Simulation summary

B2 C6 K1 in Amm2 | GGA-PBE | crystal density: 1.744 g/cm³ | mean NN distance: 1.637 angstrom | lattice constant b: 5.112 angstrom | c: 9.044 angstrom
Be4 Mg1 S1 Se4 in Imm2 | GGA-PBEsol | crystal density: 3.786 g/cm³ | mean NN distance: 2.231 angstrom | a-axis length: 3.660 angstrom | lattice constant b: 3.680 angstrom | c: 26.59 angstrom | average distance from the Mg site to its 4 nearest neighbors: 2.466 angstrom
CuAl intermetallic in Fd-3m | GGA-PBEsol | crystal density: 5.596 g/cm³ | mean NN distance: 2.594 angstrom | a-axis length: 5.990 angstrom | average distance from the Cu site to its 8 nearest neighbors: 2.594 angstrom [experimental value: CuAl (η, C2/m): density 5.31 g/cm³]
cubic BiF3, Fm-3m starting geometry | GGA-PBEsol | crystal density: 9.573 g/cm³ | a-axis length: 5.693 angstrom [experimental value: density 8.73 g/cm³ (cubic D03 type), a = 5.86 Å (cubic)]
AlTaO4 (aluminum tantalum oxide) in P-6m2 | PBE+D3(BJ) | crystal density: 6.655 g/cm³ | mean NN distance: 2.018 angstrom | a-axis length: 2.925 angstrom | c: 18.31 angstrom | average distance from the O site to its 3 nearest neighbors: 2.018 angstrom [experimental value: AlTaO4 (alumotantite, Pbcn): density 7.47 g/cm³]
NbAg in Pm-3m | r2SCAN meta-GGA | crystal density: 9.350 g/cm³ | mean NN distance: 2.850 angstrom | a-axis length: 3.291 angstrom | shortest distance between silver and a neighbouring atom: 2.850 angstrom
TiNbN2 (titanium niobium nitride) in P4/mmm | GGA-PBE | crystal density: 6.864 g/cm³ | mean NN distance: 2.168 angstrom | a-axis length: 3.066 angstrom | c: 4.343 angstrom | shortest distance between niobium and a neighbouring atom: 2.168 angstrom
GeSnPCl in R3m | GGA-PBEsol | crystal density: 4.732 g/cm³ | mean NN distance: 2.729 angstrom | a-axis length: 3.916 angstrom | c: 20.43 angstrom | average distance from the Ge site to its 6 nearest neighbors: 2.799 angstrom
NiAg intermetallic in R-3m | GGA-PBEsol | crystal density: 10.21 g/cm³ | mean NN distance: 2.661 angstrom | a-axis length: 2.691 angstrom | c: 12.96 angstrom | average distance from the Ag site to its 12 nearest neighbors: 2.676 angstrom
ZnTe in F-43m, -1.6% uniaxial strain along [001] | GGA-PBE | crystal density: 5.456 g/cm³ | mean NN distance: 2.672 angstrom | distance from tellurium to the closest atom in its first coordination shell: 2.672 angstrom | maximum first-shell Te–neighbour separation r_max: 2.672 angstrom | strain averaged over the two transverse directions: 0.570 % [experimental value: unstrained ZnTe (zincblende, F-43m): density 5.7 g/cm³]
K2PbSnICl5 in Pmmm | GGA-PBE | crystal density: 3.037 g/cm³ | mean NN distance: 3.034 angstrom | a-axis length: 5.614 angstrom | lattice constant b: 6.142 angstrom | c: 11.23 angstrom | average distance from the K site to its 12 nearest neighbors: 4.102 angstrom
Cd7 S2 Se5 in R-3m | GGA-PBE | crystal density: 6.456 g/cm³ | mean NN distance: 2.827 angstrom | a-axis length: 4.012 angstrom | c: 68.97 angstrom | average distance from the Cd site to its 6 nearest neighbors: 2.840 angstrom
Al5 B1 N8 Y2 in P3m1 | GGA-PBE | crystal density: 3.825 g/cm³ | mean NN distance: 1.882 angstrom | a-axis length: 3.235 angstrom | c: 20.86 angstrom | average distance from the Y site to its 4 nearest neighbors: 2.177 angstrom
Al6Se5S in Cm | PBE+D3(BJ) | crystal density: 3.387 g/cm³ | mean NN distance: 2.419 angstrom | a-axis length: 16.35 angstrom | lattice constant b: 3.706 angstrom | c: 11.78 angstrom | conventional unit cell angle β: 126.0 °
Ba2ZrTe4 (barium zirconium telluride) in I4/mmm | GGA-PBE | crystal density: 5.263 g/cm³ | mean NN distance: 3.017 angstrom | a-axis length: 5.603 angstrom | c: 17.61 angstrom | avg. 1NN shell distance (Te site): 2.849 angstrom
L12 Fe3Pd in Pm-3m, spins alternating (111) planes | GGA-PBEsol | crystal density: 9.616 g/cm³ | mean NN distance: 2.550 angstrom
CsCl-type RuAl | GGA-PBE | crystal density: 7.844 g/cm³ | mean NN distance: 2.602 angstrom | a-axis length: 3.004 angstrom | average distance from the Al site to its 12 nearest neighbors: 2.736 angstrom [experimental value: density 7.95 g/cm³ (B2), a = 2.992 Å (diffraction)]
Na2O (sodium oxide) in Pn-3m | GGA-PBE | crystal density: 1.589 g/cm³ | mean NN distance: 2.191 angstrom | a-axis length: 5.059 angstrom | average distance from the Na site to its 2 nearest neighbors: 2.191 angstrom [experimental value: Na2O (Fm-3m): density 2.36 g/cm³]
RbAu intermetallic in Pm-3m, (001) biaxial strain, ε = +2.25% | GGA-PBE | crystal density: 6.161 g/cm³ | mean NN distance: 3.671 angstrom | distance from gold to the closest atom in its first coordination shell: 3.671 angstrom | maximum first-shell Au–neighbour separation r_max: 3.671 angstrom | strain component in the direction normal to (001): -1.408 % [experimental value: unstrained RbAu (CsCl type, Pm-3m): density 6.78 g/cm³]
Pd2PtNi5 in Cmmm | GGA-PBEsol | crystal density: 11.98 g/cm³ | mean NN distance: 2.539 angstrom | a-axis length: 7.164 angstrom | lattice constant b: 7.367 angstrom | c: 3.685 angstrom | average distance from the Pd site to its 12 nearest neighbors: 2.582 angstrom
Ta5WN6 in Pmm2 | r2SCAN meta-GGA | crystal density: 15.15 g/cm³ | mean NN distance: 2.214 angstrom | a-axis length: 2.935 angstrom | lattice constant b: 8.634 angstrom | c: 5.073 angstrom | average distance from the W site to its 6 nearest neighbors: 2.205 angstrom
Zr2W3N5 (zirconium tungsten nitride) in R-3m | GGA-PBE | crystal density: 12.11 g/cm³ | mean NN distance: 2.203 angstrom | a-axis length: 3.249 angstrom | c: 36.17 angstrom | average distance from the W site to its 6 nearest neighbors: 2.183 angstrom
Sr2TiOsS6 (strontium titanium osmium sulfide) in I4/m | GGA-PBE | crystal density: 4.837 g/cm³ | mean NN distance: 2.507 angstrom | a-axis length: 6.352 angstrom | c: 10.31 angstrom | average distance from the Os site to its 6 nearest neighbors: 2.392 angstrom
RuNi2Si6 (ruthenium nickel silicide) in P-3m1 | GGA-PBEsol | crystal density: 5.250 g/cm³ | mean NN distance: 2.346 angstrom | a-axis length: 3.853 angstrom | c: 9.522 angstrom | average distance from the Ru site to its 8 nearest neighbors: 2.405 angstrom
half-Heusler TaRuSb | GGA-PBE | crystal density: 11.36 g/cm³ | mean NN distance: 2.677 angstrom | a-axis length: 6.181 angstrom | average distance from the Ta site to its 4 nearest neighbors: 2.677 angstrom [experimental value: a = 6.135 Å (experimental value quoted from Evers et al.)]
Ac2ZnSn in Fm-3m, -0.5% biaxial strain in the (001) plane | r2SCAN meta-GGA | crystal density: 8.203 g/cm³ | mean NN distance: 3.475 angstrom | distance from tin to the closest atom in its first coordination shell: 3.475 angstrom | maximum first-shell Sn–neighbour separation r_max: 3.475 angstrom | strain component in the direction normal to (001): 0.663 %
Pb1 Se1 Te5 Zn5 in P3m1 | GGA-PBEsol | crystal density: 5.928 g/cm³ | mean NN distance: 2.621 angstrom | a-axis length: 4.253 angstrom | c: 22.37 angstrom | average distance from the Pb site to its 4 nearest neighbors: 3.094 angstrom
ordered Sr0.5Ba0.5RuO3 in Fm-3m | GGA-PBE | crystal density: 6.756 g/cm³ | mean NN distance: 2.169 angstrom | a-axis length: 8.012 angstrom | average distance from the Ba site to its 12 nearest neighbors: 2.833 angstrom
NaYO2 in R-3m | GGA-PBE | crystal density: 4.242 g/cm³ | mean NN distance: 2.358 angstrom | a-axis length: 3.416 angstrom | c: 16.73 angstrom | average distance from the Y site to its 6 nearest neighbors: 2.293 angstrom [experimental value: a = 3.405, c = 16.601 Å (powder XRD)]
AgCd2AlTe4 in Pm | r2SCAN meta-GGA | crystal density: 5.463 g/cm³ | mean NN distance: 2.703 angstrom
VWS4 in P-6m2 | PBE+D3(BJ) | crystal density: 5.924 g/cm³ | mean NN distance: 2.376 angstrom | a-axis length: 3.149 angstrom | c: 11.85 angstrom | average distance from the V site to its 6 nearest neighbors: 2.347 angstrom
SnSiO4 in P21 | GGA-PBEsol | crystal density: 3.970 g/cm³ | mean NN distance: 1.745 angstrom | a-axis length: 5.330 angstrom | lattice constant b: 4.235 angstrom | c: 7.811 angstrom | conventional unit cell angle β: 90.07 °